crystal	case	theory	volume per atom [Å³/atom]	experiment
Ge-I	1 GPa	GFN1-xTB (tight binding)	24.0	Ge (Fd-3m) at ambient pressure: volume 22.63 Å³/atom (diffraction)